Crystal & Space group & System & Method & Result & measured \\
\hline
ordered In0.75Ga0.25N (2 3 0) surface & Pmn21 & - & r2SCAN+rVV10 & surface energy 1.79 J/m2 & - \\
calcium titanate (01-18) surface & R-3c & - & r2SCAN & surface energy 1.23 J/m2 & - \\
Zn3Li & Pnma & - & r2SCAN, quasi-harmonic to first order & mean linear thermal expansion at 300 K by r2SCAN 28.8 10⁻⁶/K; mean Grüneisen parameter at 300 K by r2SCAN 1.98; thermal pressure coefficient at 300 K by r2SCAN 5.40 MPa/K & - \\
In4GeS4 & Pa-3 & - & r2SCANh & computed band gap 2.16 eV & - \\
CrBe23O24 & P3m1 & - & r2SCAN+U & largest atomic moment 2.80 μB; magnetisation 0.00 T; lead of parallel spins over the best other order -6 meV per magnetic atom & - \\
TiScY & P63/mmc & - & r2SCAN & volume 25.1 Å³/atom & - \\
α-mercurous molybdate & - & - & r2SCAN with independent particles and HSE06's gap, at long wavelengths & long-wave birefringence by independent particles 0.484; long-wave refractive index by independent particles 2.39 & - \\
Bi2As2O5S (0 1 0) surface & P-1 & - & r2SCAN+D4 & ionization energy 5.48 eV & - \\
GaGd3O6 (1 3 1) surface & Cmc21 & - & r2SCAN & surface energy 1.32 J/m2 & - \\
Sc2BO & Cmcm & - & r2SCAN & energy of formation -1.87 eV/atom & - \\
NaScTi2O6 & C2/c & - & r2SCAN with the gap of HSE06, with independent particles & highest principal long-wave refractive index 1.95; energy of the single oscillator that stands for its dispersion 8.8 eV & - \\
Ga2RuMoSi2 & F222 & - & r2SCAN & energy of formation -0.35 eV/atom & - \\
yttrium(III) sulfide & C2/m & temperature: 300 & r2SCAN & lattice thermal conductivity in its best direction at 300 K by the Boltzmann equation in r2SCAN 6.88 W/(m K); mean lattice thermal conductivity with one isotope of each element at 300 K by the Boltzmann equation in r2SCAN 4.25 W/(m K); share of the heat-carrying phonons' scattering that is by four-phonon collisions at 300 K by the Boltzmann equation in r2SCAN 6.6 %; free path beyond which half of the heat is carried at 300 K by the Boltzmann equation in r2SCAN 46.4 nm; lattice thermal conductivity along a at 300 K by the Boltzmann equation in r2SCAN 2.96 W/(m K); lattice thermal conductivity along b at 300 K by the Boltzmann equation in r2SCAN 6.88 W/(m K) & - \\
SnCa4Te5 & C2/m & - & r2SCAN+rVV10 & density 4.74 g/cm³; energy above competing phases 22 meV/atom; cohesive energy 4.06 eV/atom & - \\
Sc3Y2O7 & C2/m & - & r2SCAN & energy of formation -3.74 eV/atom & - \\
Be11CrO12 & P42/mmc & - & r2SCAN+U & largest atomic moment 2.75 μB; magnetisation 0.00 T; lead of parallel spins over the best other order -519 meV per magnetic atom & - \\
Nb2Ni & Fmmm & - & r2SCAN & energy of formation -0.10 eV/atom & - \\
yttrium oxyfluoride & P4/n & - & HSE06 & computed band gap 6.66 eV & YOF (R-3m): band gap 7.2 eV (powder) \\
HfIn2CdN4 & I-42m & - & r2SCAN & volume 15.6 Å³/atom & - \\
β-cristobalite SiO2 & I-42d & temperature: 300, mass of: Si, mass: 72.6 & Boltzmann equation in r2SCAN, with Si's mass set to 72.6 & share of the lattice thermal conductivity that is tunnelling between modes at 300 K by the Boltzmann equation in r2SCAN, with one element's mass changed 4.53 %; share of the heat-carrying phonons' scattering that is by four-phonon collisions at 300 K by the Boltzmann equation in r2SCAN, with one element's mass changed 35.2 %; free path beyond which half of the heat is carried at 300 K by the Boltzmann equation in r2SCAN, with one element's mass changed 11.9 nm; lattice thermal conductivity along a at 300 K by the Boltzmann equation in r2SCAN, with one element's mass changed 10.12 W/(m K); lattice thermal conductivity along b at 300 K by the Boltzmann equation in r2SCAN, with one element's mass changed 10.12 W/(m K); lattice thermal conductivity along c at 300 K by the Boltzmann equation in r2SCAN, with one element's mass changed 8.34 W/(m K) & - \\
beta′-molybdenum(VI) oxide (0 0 1) surface & - & - & r2SCAN & ionization energy 8.03 eV & MoO3 (Pnma): ionisation energy 9.5 eV \\
SnZnCdHgCs2Sb4 & C222 & - & HSE06 & computed least direct gap 0.54 eV; computed band gap with spin-orbit coupling 0.40 eV; density 5.30 g/cm³; energy above competing phases 59 meV/atom & - \\
HgB2Se2 & R-3m & - & HSE06 with spin-orbit coupling where it matters, over all directions & mean electron mass 0.08 m_e & - \\
Tc4MoSi3 & Cmcm & - & r2SCAN & volume 13.6 Å³/atom & - \\